DFT results

ZnPbS2 (P4mm) by r2SCAN (remark: doubtful) → density of states within about 0.2 eV of the Fermi level 0.079 states/eV per atom
tetragonal PbTiO3 (P4mm), +2.4% biaxial strain in the (100) plane by LDA → computed smallest direct gap 2.664 eV
FeZnSn8 (C222) by PBEsol (remark: doubtful: it includes the strain energy of another functional's geometry) → energy of formation -0.01 eV/atom
HgS (P6$_3$/mmc, no. 194) by PBE+D3(BJ) → density of states within about 0.2 eV of the Fermi level 0.220 states/eV per atom, mean Fermi velocity 4.294 10⁵ m/s, energy relative to the P3221 structure 204.6 meV/atom
ZnMgO$_2$ (Pmmn, no. 59) by PBE (remark: without LO-TO splitting) → top optical phonon 593 cm-1
InScN$_2$ (Pmm2, no. 25), -1.5% equibiaxial strain in (001) by PBEsol (remark: doubtful) → hole mass (harmonic mean over directions) 0.484 m_e
MoGeSi (P4/mmm, no. 123) by WC → density of states within about 0.2 eV of the Fermi level 0.149 states/eV per atom
Sn4S5Se3 (Pm), Pm order with 50% unlike pairs by HSEsol → computed smallest direct gap 1.547 eV; vs measured: SnS1.25Se0.75 (alloy, P-3m1): optical gap = 1.71 eV (300 K, piezoreflectance)
alpha-MgSO$_4$, [010]–[100] shear strain: +5.4% by PBE+D3(BJ) (remark: doubtful) → hole mass (harmonic mean over directions) 1.938 m_e
CdSnSe$_2$, atomically thin sheet, uniaxial strain of +1.5% parallel to the shortest primitive vector by r2SCAN (remark: doubtful) → electron affinity 4.09 eV
MoFeB2 (I41md) by SevenNet-0 (machine-learned potential) → elastic constant C44 58.06 GPa
HfTiO4 (Pmmm), -2.4% uniaxial strain along [100] by r2SCAN → lattice constant a 3.024 Å, lattice constant b 6.700 Å, lattice constant c 6.737 Å, density 7.064 g/cm³, mean distance to the nearest neighbour 1.991 Å, shortest distance from Ti to its first shell of neighbours 1.965 Å; vs measured: unstrained HfTiO4 (Pbcn): density = 7.21 g/cm³
ZnTe (F-43m) by PBE → volume 29.5 Å³/atom; vs measured: volume = 28.22 Å³/atom (diffraction)
Pb$_2$SbTaO$_6$ (P4/mmm, no. 123), with the lattice vectors of Ba$_2$SbTaO$_6$ by r2SCAN → density of states within about 0.2 eV of the Fermi level 0.164 states/eV per atom
Ga$_2$HgS$_4$ (Ama2, no. 40), +2.4% equibiaxial strain in (001) by r2SCAN → volume 23.4 Å³/atom; vs measured: unstrained Ga2HgS4 (I-4): volume = 22.21 Å³/atom (diffraction)
Zr$_2$SrBaO$_6$ (Pmm2, no. 25) by r2SCAN → mean electron mass 0.53 m_e
TaLaN$_2$O (Fmmm, no. 69) by PBEsol → lattice constant a 7.857 Å, lattice constant b 7.973 Å, lattice constant c 8.249 Å, density 9.354 g/cm³, mean distance to the nearest neighbour 2.137 Å
MAX-phase GaMo$_2$C by PBE → density of states within about 0.2 eV of the Fermi level 0.588 states/eV per atom
CuAl (P4/mmm, no. 123) by PET-OMAD-S (machine-learned potential) (remark: doubtful: it relaxed to a cell whose proportions differ from the given one's by over 8%) → lowest optical phonon at the zone centre (negative if imaginary) 224.1 cm⁻¹
HgSiO$_3$ (C2/m, no. 12) by PBEsol → hole mass (harmonic mean over directions) 1.357 m_e
SnHfSr$_2$O$_6$ (C2/m, no. 12), at p = 8 GPa by PBEsol → longest distance from O to its first shell of neighbours 2.035 Å, change in volume -4.364 %
TiSnSr$_2$O$_6$ (P4/mmm, no. 123), initial space group P4mm by SevenNet-l3i5 (machine-learned potential) → energy of formation -2.66 eV/atom
K$_2$S$_3$ (Cmc2$_1$, no. 36), +3% equibiaxial strain in (001) by r2SCAN+D3(BJ)-ATM → energy relative to the unstrained cell 6.319 meV/atom, mean in-plane stress, positive in tension 1.227 GPa
Ti$_2$SiV (P4/mmm, no. 123) by LDA → density of states within about 0.2 eV of the Fermi level 1.051 states/eV per atom
Ga$_4$Ti$_5$ (P6$_3$/mcm, no. 193), ε = +3% along [0001], all other strain components zero by optB88-vdW → density of states within about 0.4 eV of the Fermi level 1.127 states/eV per atom
calcite-type FeBO$_3$ (R$\bar{3}$c, no. 167), ε = +1.6% along [0001], all other strain components zero by r2SCAN (remark: not the ground state) → mean distance to the nearest neighbour 1.514 Å, shortest distance from O to its first shell of neighbours 1.381 Å, longest distance from O to its first shell of neighbours 1.381 Å
TiZrPb$_2$O$_6$ (P4/mmm, no. 123) by revPBE (remark: doubtful) → mean electron mass 0.78 m_e
ZnHgTe$_2$ (R3m, no. 160), -1.2% equibiaxial strain in (0001) by PBEsol → lattice constant a 4.394 Å, lattice constant c 22.05 Å, density 7.043 g/cm³, mean distance to the nearest neighbour 2.672 Å, shortest distance from Te to its first shell of neighbours 2.623 Å, longest distance from Te to its first shell of neighbours 2.787 Å
Ge$_4$S$_5$Te$_3$ (Cm, no. 8) by PBE+SOC → density of states within about 0.4 eV of the Fermi level 0.368 states/eV per atom
Cd$_5$SeTe$_4$ (I4/mmm, no. 139), uniaxial strain ∥ [110]: +2% by SevenNet-l3i5 (machine-learned potential) → energy relative to the unstrained cell 1.815 meV/atom, uniaxial stress, positive in tension 1.014 GPa
CuCo (Pm$\bar{3}$m, no. 221) by r2SCAN → net moment 0.89 μB/atom
NiPd3 (Pm-3m) by PBEsol → elastic Debye temperature 344.7 K